First-principles data

r²SCAN gives Co4Rh [I4/m] a lattice constant a of 5.710 Å, a lattice constant c of 3.573 Å, a density of 9.656 g/cm³, a mean distance to the nearest neighbour of 2.507 Å, a shortest distance from Rh to its first shell of neighbours of 2.551 Å and a longest distance from Rh to its first shell of neighbours of 2.556 Å.
r²SCAN gives GeSi3 [R3m] a lattice constant a of 3.885 Å, a lattice constant c of 19.03 Å, a density of 3.143 g/cm³ and a mean distance to the nearest neighbour of 2.366 Å.
r²SCAN predicts that orthorhombic P2W (+1% (001) biaxial strain) has a lattice constant a of 3.214 Å, a lattice constant b of 11.28 Å, a lattice constant c of 4.959 Å, a density of 9.079 g/cm³, a mean distance to the nearest neighbour of 2.275 Å and a shortest distance from P to its first shell of neighbours of 2.163 Å. Experimentally, P2W (orthorhombic Cmc2_1, Cmc21) has a = 3.164, c = 4.98 Å (powder X-ray diffraction, on the paper's own axes). Experimentally, unstrained P2W (MoP2 type, Cmc21) has a density of 9.17 g/cm³.
r2SCAN+D3(BJ) gives monoclinic hafnium zirconium sulfide HfZrS4 [P2/m] (-2.4% (001) biaxial strain) a lattice constant a of 5.710 Å, a lattice constant b of 3.558 Å, a lattice constant c of 6.354 Å, a density of 5.119 g/cm³, a mean distance to the nearest neighbour of 2.530 Å and a shortest distance from S to its first shell of neighbours of 2.520 Å.
r²SCAN predicts that tetragonal copper indium bromide CuInBr4 [I-4] (remark: doubtful: two programs disagree under PBEsol) has a lattice constant a of 5.815 Å.
r²SCAN gives tetragonal calcium mercury germanide Ca2HgGe [I4/mmm] a lattice constant a of 5.249 Å, a lattice constant c of 7.335 Å, a density of 5.807 g/cm³, a mean distance to the nearest neighbour of 3.202 Å and a mean distance from Ca to its 8 nearest neighbours of 3.202 Å.
r²SCAN gives TaNbRuCu [P2/m] a lattice constant a of 4.608 Å, a lattice constant b of 2.997 Å, a lattice constant c of 4.612 Å, a density of 11.88 g/cm³, a mean distance to the nearest neighbour of 2.748 Å and a β of the conventional cell of 105.8 °.
GGA-PBEsol gives orthorhombic HgSeSi [Pmn21] a lattice constant a of 3.517 Å, a lattice constant b of 7.046 Å, a lattice constant c of 5.324 Å, a density of 7.744 g/cm³ and a mean distance to the nearest neighbour of 2.608 Å.
r²SCAN gives tetragonal CsCuK4O2Se [P4/mmm] (+0.75% [001] uniaxial strain) a lattice constant a of 5.293 Å, a lattice constant c of 9.383 Å, a density of 2.930 g/cm³, a mean distance to the nearest neighbour of 2.512 Å, a shortest distance from Cs to its first shell of neighbours of 2.908 Å and a longest distance from Cs to its first shell of neighbours of 2.908 Å.
r²SCAN predicts that tetragonal intermetallic Pd2CuSn [I4/mmm] has a lattice constant a of 4.069 Å, a lattice constant c of 7.405 Å, a density of 10.70 g/cm³, a mean distance to the nearest neighbour of 2.751 Å, a shortest distance from Pd to its first shell of neighbours of 2.751 Å and a longest distance from Pd to its first shell of neighbours of 2.877 Å. In experiments on Pd2CuSn (cabriite), the density is 10.7 g/cm³.
r²SCAN predicts that cubic perovskite BaNbO3 [Pm-3m] (external pressure of 10 GPa) has a lattice constant a of 4.033 Å, a density of 7.041 g/cm³, a mean distance to the nearest neighbour of 2.184 Å, a shortest distance from O to its first shell of neighbours of 2.017 Å, a longest distance from O to its first shell of neighbours of 2.017 Å and a change in volume of -4.748 %. In experiments on BaNbO3 (perovskite, Pm-3m) at ambient pressure, a = 4.093 Å (second of two samples, powder diffraction).
r²SCAN gives Ti2NbNi [Cmmm] a lattice constant a of 4.367 Å, a lattice constant b of 4.368 Å, a lattice constant c of 6.437 Å, a density of 6.689 g/cm³, a mean distance to the nearest neighbour of 2.675 Å and a mean distance from Nb to its 14 nearest neighbours of 2.939 Å.
HSE gives rhombohedral CdSeTe4Zn4 [R3m] (+1.2% (10-10) biaxial strain) a lattice constant a of 4.321 Å, a lattice constant c of 54.03 Å, a density of 5.435 g/cm³, a mean distance to the nearest neighbour of 2.633 Å, a shortest distance from Se to its first shell of neighbours of 2.487 Å and a longest distance from Se to its first shell of neighbours of 2.617 Å.
r²SCAN gives trigonal Al2BP3 [P3m1] a lattice constant a of 3.653 Å, a lattice constant c of 9.123 Å, a density of 2.483 g/cm³, a mean distance to the nearest neighbour of 2.172 Å, a shortest distance from B to its first shell of neighbours of 1.972 Å and a longest distance from B to its first shell of neighbours of 2.198 Å.
GGA-PBEsol gives monoclinic As2SbSn [Cm] a lattice constant a of 7.224 Å, a lattice constant b of 4.055 Å, a lattice constant c of 7.146 Å, a density of 6.695 g/cm³, a mean distance to the nearest neighbour of 2.712 Å and a β of the conventional cell of 112.4 °.
r²SCAN gives tetragonal magnesium silver tin sulfide MgAg2SnS4 [P-42m] a lattice constant a of 5.646 Å, a lattice constant c of 5.971 Å, a density of 4.248 g/cm³ and a mean distance to the nearest neighbour of 2.458 Å.
r²SCAN gives Ti2Cr [Cmcm] (-0.5% biaxial strain in the (001) plane) a lattice constant a of 3.053 Å, a lattice constant b of 12.76 Å, a lattice constant c of 4.616 Å, a density of 5.457 g/cm³, a mean distance to the nearest neighbour of 2.443 Å and a shortest distance from Cr to its first shell of neighbours of 2.438 Å.
r2SCAN+rVV10 gives 1T-SiTe2 (+2.4% (0001) biaxial strain) a lattice constant a of 3.876 Å, a lattice constant c of 6.613 Å, a density of 5.468 g/cm³, a mean distance to the nearest neighbour of 2.743 Å, a shortest distance from Si to its first shell of neighbours of 2.743 Å and a longest distance from Si to its first shell of neighbours of 2.743 Å. Measurements on unstrained SiTe2 (phase not stated) find a density of 4.39 g/cm³.
r²SCAN gives orthorhombic intermetallic NiAu2CuSn2 [Immm] (external pressure of 4 GPa) a lattice constant a of 3.900 Å, a lattice constant b of 4.147 Å, a lattice constant c of 12.65 Å, a density of 12.23 g/cm³, a mean distance to the nearest neighbour of 2.654 Å and a shortest distance from Au to its first shell of neighbours of 2.603 Å.
GGA-PBEsol gives tetragonal perovskite Cl3CsSr a lattice constant a of 7.757 Å, a lattice constant c of 5.696 Å, a density of 3.167 g/cm³ and a mean distance to the nearest neighbour of 2.969 Å.
r²SCAN gives tetragonal intermetallic Mg3Sc2Os [P4/mmm] a lattice constant a of 3.238 Å, a lattice constant c of 12.03 Å, a density of 4.647 g/cm³ and a mean distance to the nearest neighbour of 2.931 Å.
HSE predicts that Tl2H2I3Br [Fmm2] (+0.5% biaxial strain in the (001) plane) has a lattice constant a of 8.629 Å, a lattice constant b of 11.36 Å, a lattice constant c of 11.28 Å, a density of 5.236 g/cm³, a mean distance to the nearest neighbour of 2.254 Å and a shortest distance from H to its first shell of neighbours of 1.522 Å.
r²SCAN predicts that trigonal C2Ge3Sn [P3m1] (external pressure of 5 GPa) has a lattice constant a of 3.551 Å, a lattice constant c of 8.924 Å, a density of 6.144 g/cm³, a mean distance to the nearest neighbour of 2.025 Å, a shortest distance from Ge to its first shell of neighbours of 1.952 Å and a longest distance from Ge to its first shell of neighbours of 2.133 Å.
r²SCAN gives Ti3C [Immm] a lattice constant a of 3.082 Å, a lattice constant b of 4.173 Å, a lattice constant c of 9.081 Å, a density of 4.426 g/cm³ and a mean distance to the nearest neighbour of 2.093 Å.